crystal  space group  functional  length of lattice vector a [Å]  b-axis lattice constant [Å]  unit cell dimension c [Å]  density [g/cm3]  mean nearest-neighbour distance [Å]  separation of the closest pair of atoms [Å]  experimental value
lead zirconium sulfide (PbZrS3)  Pnma  LDA  8.829  3.721  13.59  5.869  2.555  2.486  a = 9.013, b = 3.766, c = 13.924 Å (diffraction, on the paper's own axes)